Computed values

Calculations on Fe5Al8 (I-43m) with r2SCAN meta-GGA yield a largest atom-resolved magnetic moment of 2.39 μ_B, a net magnetization of 0.00 T, an unsigned degree of spin polarisation at EF of 0.00 % and a min(E_non-FM) − EFM of -31 meV per magnetic atom. With r2SCAN meta-GGA, we obtain for MgPtMoO6 (P42nm) a mass density of 6.96 g/cm³, a signed distance to the hull of all other phases (positive above) of 82 meV per atom and a cohesion energy of 5.13 eV/atom. Calculations on SnSi6 (P-1) with r2SCAN meta-GGA yield a calculated energy band gap of 0.75 eV. Calculations on VAu4 (I4/m) with r2SCAN meta-GGA yield a G-modulus of 39 GPa and an elastic modulus of 108 GPa. With r2SCAN+U, we obtain for NdCrO4 (I41/amd) (remark: 4f moments left out) a largest atom-resolved magnetic moment of 0.75 μ_B, a net magnetization of 0.00 T and a min(E_non-FM) − EFM of -10 meV per magnetic atom. When NdCrO4 (I41/amd) is measured, the ordered moment is 0.66 μB (for Cr, 2 K, powder neutron diffraction). Calculations on HfCrAs (P-62m) with r2SCAN meta-GGA yield a net magnetic moment μ of 0.83 μ_B/atom. With r2SCAN+rVV10, we obtain for YReNSeF2 (P-1) an E_form of -2.31 eV/atom. Calculations on Sn2NbTe6 (P2) with r2SCAN+rVV10 yield a mass density of 6.59 g/cm³, a signed distance to the hull of all other phases (positive above) of 44 meV per atom, a cohesion energy of 3.49 eV/atom and a DOS at EF of 0.32 per eV per atom. With r2SCAN+DMFT at 600 K, paramagnetic, we obtain for RuRe2O6 (P21/c) (double counting: following, bands: r2scan, kelvin: 600) a band gap of the paramagnetic state from DMFT of 0.0 eV, a DFT+DMFT mass enhancement factor of 1.02, a coefficient of the T-linear electronic heat capacity per formula unit in DMFT of 9.3 mJ/(mol K²), a largest persistent on-site moment along one axis in the paramagnetic DMFT solution of 0.03 μ_B and a maximum DMFT instantaneous local moment √⟨m_z²⟩ of 1.24 μ_B. With r2SCANh, we obtain for GaRuO4 (I41md) an E_form of -1.47 eV/atom. Calculations on the (131) surface of LaNi2Rh5B2 (Cmmm) with DFT (PBEsol) yield a surface energy σ of 1.90 J/m². Calculations on Ni2ZnAs2 (P-6m2) with r2SCAN+rVV10 yield a mean atomic volume of 14.4 Å³ per atom. With DFT (PBEsol), we obtain for Ta6Co6Si (R-3m) a mean atomic volume of 13.3 Å³ per atom. Calculations on D023 Pd3Tl with r2SCAN meta-GGA yield a net magnetic moment μ of 0.00 μ_B/atom. Calculations on FeAl2Ge (P21/m) with r2SCAN meta-GGA yield an E_form of -0.09 eV/atom. With r2SCAN meta-GGA, we obtain for Mg8GeSi3O16 (P-4m2) a G-modulus of 123 GPa and an elastic modulus of 303 GPa.